First-principles data

* Sn₃ZrS₈ (P2/m), freestanding sheet, 2 layers: HSE06@PBE calculated bandgap energy 1.77 eV
* BaThTe4 (C2/m), S substituting for Te (next to 1 Te), 1 in 24: PBEsol substitution energy E_sub -0.24 eV
* tetragonal perovskite TiBaO₃: PBE+U calculated widest DOS gap near the Fermi level EF 2.113 eV, calculated energy gap between occupied and unoccupied states 2.113 eV; vs experiment: band gap = 3.2 eV (undoped)
* (11-20) SnAgAu₂ surface (P-6m2), 4.2 Å film: PBEsol+D3(BJ) calculated bandgap energy 0.00 eV
* (100) BiBaO₂Cl surface (Cmcm), 8.7 Å film: PBE calculated smallest valence-to-conduction band gap at the same k-point 1.532 eV; vs experiment: bulk BiBaO2Cl (Cmcm): band gap = 3.71 eV (powder, UV-vis diffuse reflectance)
* WO3 (Cmcm), F substituting for O (next to 2 W), 8.33% F: PBEsol (remark: doubtful) total spin moment ms of the cell 0.022 Bohr magnetons, highest spin magnetic moment among all atomic sites 0.005 Bohr magnetons
* ordered Hf₀.₅Zr₀.₅GeO₄ (C2), neutral Ge vacancy (site 2 of 2), 24-atom cell: PBEsol (remark: doubtful: it relaxed to a cell whose proportions differ from the given one's by over 8%) total spin moment ms of the cell 4 Bohr magnetons, highest spin magnetic moment among all atomic sites 0.639 Bohr magnetons
* (001) PtLi₂F₆ surface (P4₂/mnm), 18.3 Å film: RPBE conduction band minimum below the vacuum level 4.34 eV
* (11-20) ordered Cd₀.₅Zn₀.₅S surface (P3m1), 7.9 Å film: LDA (remark: doubtful: it includes the strain energy of another functional's geometry) surface energy 0.48 J/m²
* (010) ordered Sn₀.₅Ge₀.₅S surface (Cm), 7.7 Å film: r²SCAN conduction band minimum below the vacuum level 3.80 eV
* (110) LiInO surface (P4/mmm), 10.7 Å film: PBE average nearest-neighbor distance 2.116 Å, film thickness measured between the outermost atomic centers 9.159 Å, minimum interatomic distance 1.971 Å
* WZr₂HfO₈ (P-4m2): PET-OMat-S (machine-learned potential) Hill-averaged shear modulus GH 94.17 GPa, Hill-averaged Young's modulus 241.8 GPa, c11 377.8 GPa, c12 211.5 GPa, c13 62.16 GPa, c33 302.4 GPa
* ordered Ge₀.₂₅Si₀.₇₅ (P3m1), neutral Ge vacancy, under -1.5% of biaxial strain in the (0001) plane, 36-atom cell: GFN1-xTB (tight binding) calculated widest DOS gap near the Fermi level EF 0.206 eV, calculated energy gap between occupied and unoccupied states 0.000 eV
* SnCuO₂ (P4mm): LDA+U electronic density of states near the Fermi level (within about 0.2 eV) 0.431 states/eV per atom, average vF 3.354 10⁵ m/s
* Hf₆C₅ (C2/m), Cl on the C site (site 3 of 3), 20% Cl: r2SCAN+rVV10 electronic density of states near the Fermi level (within about 0.4 eV) 0.296 states/eV per atom
* SiH (P-3m1), sheet, 1 layer: PET-OMat-S (machine-learned potential) (remark: doubtful: it includes the strain energy of another functional's geometry) ΔHf 0.02 eV atom⁻¹